{"formula": "cubic BN", "case": "-2.4% axial strain in the [110] direction", "expt.": "unstrained BN (cubic, F-43m): band gap 6.0 eV", "xc": "HSE", "calculated band gap [eV]": 5.7}
{"formula": "InSc₂", "sg": "P6₃/mmc", "xc": "GGA-PBEsol", "density of states within about 0.2 eV of the Fermi level [states/eV per atom]": 1.435}
{"formula": "Hf₂SSe₃", "case": "two-dimensional (2D) nanosheet, uniaxial ε = -1.6% along the shortest lattice translation", "xc": "revTPSS", "electron affinity [eV]": 5.1}
{"formula": "A15 V3Ge", "sg": "Pm-3n", "expt.": "volume 13.61 Å³/atom (diffraction)", "xc": "GGA-PBEsol", "volume [Å³/atom]": 13}
{"formula": "Co₃Hf", "sg": "R3̄m", "expt.": "Co3Hf (C15, Fd-3m): saturation moment per atom 0.09 μB", "xc": "GGA-PBEsol", "net magnetic moment [μB/atom]": 0.7}
{"formula": "Ba₂O₆SnZr", "sg": "P4/mmm", "xc": "GGA-PBE", "remark": "doubtful", "hole mass (harmonic mean over directions) [m_e]": 1.127}
{"formula": "1T-NbTe₂", "sg": "P3̄m1", "case": "ε_biax = -3% in the (0001) plane", "expt.": "unstrained NbTe2 (monoclinic distorted 1T, C2/m): highest zone-centre phonon 254.1 cm⁻¹ (Raman spectroscopy)", "xc": "vdW-DF-C09", "remark": "without LO-TO splitting", "highest zone-center phonon frequency [cm-1]": 267}
{"formula": "BaO₆PbZr₂", "sg": "I4mm", "case": "in the BaPbTi₂O₆ lattice", "xc": "GGA-PBEsol", "hole mass (harmonic mean over directions) [m_e]": 0.752}
{"formula": "InN₇Sc₆", "sg": "R3̄m", "xc": "GGA-PBEsol", "volume [Å³/atom]": 11}
{"formula": "N₄Zr₃", "sg": "I4̄3d", "xc": "GLLB-SC", "mean electron effective mass [m_e]": 0.64}
{"formula": "hexagonal SeZn", "case": "ε_biax = +1.2% in the (101̄0) plane", "expt.": "unstrained SeZn (P63mc): volume 22.39 Å³/atom (diffraction)", "xc": "GGA-PBE", "volume [Å³/atom]": 24}
{"formula": "S₂SiTi", "sg": "Pmm2", "case": "+1.5% axial strain in the [100] direction", "xc": "DFT-LDA", "density of states at the Fermi level [states/eV per atom]": 0.199, "mean Fermi velocity [10⁵ m/s]": 4.264, "uniaxial stress, positive in tension [GPa]": 1.767}
{"formula": "TaNbP2", "sg": "Imm2", "case": "+1.5% biaxial strain in the (001) plane", "xc": "SevenNet-l3i5 (machine-learned potential)", "energy relative to the unstrained cell [meV/atom]": 8.224, "mean in-plane stress, positive in tension [GPa]": 5.433}
{"formula": "HfO₄Zr", "sg": "R3̄m", "xc": "GGA-PBE", "remark": "doubtful: it includes the strain energy of another functional's geometry", "formation energy [eV/atom]": -3.5}
{"formula": "Al₄AsIn₄P₄Sb₃", "sg": "R3m", "case": "ε_biax = -0.5% in the (0001) plane", "xc": "GGA-PBE", "lowest optical phonon at the zone centre (negative if imaginary) [cm⁻¹]": 45.82}
{"formula": "LaZn3B", "sg": "Pm-3m", "case": "at 4 GPa", "xc": "PET-OMat-S (machine-learned potential)", "longitudinal speed of sound in a polycrystal [km/s]": 3.847, "transverse speed of sound in a polycrystal [km/s]": 1.349, "elastic Debye temperature [K]": 178.2}
{"formula": "MoSeTe", "case": "two-dimensional (2D) nanosheet", "xc": "GGA-PBE", "lattice constant a [Å]": 3.437, "mean distance to the nearest neighbour [Å]": 2.613, "height between the outermost atoms [Å]": 3.480}
{"formula": "CsF₆ScTl₂", "sg": "I4/m", "xc": "GGA-PBEsol", "hole mass (harmonic mean over directions) [m_e]": 1.435}
{"formula": "wurtzite AsGa", "expt.": "AsGa (F-43m): band gap 1.42 eV (300 K, bulk)", "xc": "GW (G0W0@PBE)", "calculated band gap [eV]": 0.9}
{"formula": "Al₂GaInN₄", "sg": "Pm", "xc": "GGA-PBE", "lattice constant a [Å]": 5.266, "lattice constant b [Å]": 3.246, "lattice constant c [Å]": 5.687, "density [g/cm³]": 5.032, "mean distance to the nearest neighbour [Å]": 1.936, "β of the conventional cell [°]": 90.18}
{"formula": "C₂Fe₃", "sg": "Pnma", "xc": "r²SCAN", "density of states within about 0.4 eV of the Fermi level [states/eV per atom]": 0.532, "spin polarisation near the Fermi level [%]": -28.83, "largest spin moment on one atom [μB]": 2.252}
{"formula": "A-La₂O₃", "expt.": "density 6.51 g/cm³ (approximate), a = 3.938, c = 6.136 Å (hexagonal)", "xc": "r²SCAN", "density [g/cm³]": 6.606, "mean distance to the nearest neighbour [Å]": 2.435, "lattice constant a [Å]": 3.931, "lattice constant c [Å]": 6.120, "mean distance from the La site to its 7 nearest neighbours [Å]": 2.530}
{"formula": "α-O₃W", "sg": "P4/nmm", "expt.": "O3W (P21/c): formation enthalpy -819.4 kJ/mol", "xc": "r2SCAN+rVV10", "formation energy [eV/atom]": -2.3}
{"formula": "IrCuAl6", "sg": "P-6m2", "case": "at 5 GPa", "xc": "MACE-MPA-0 (machine-learned potential)", "volume [Å³/atom]": 15}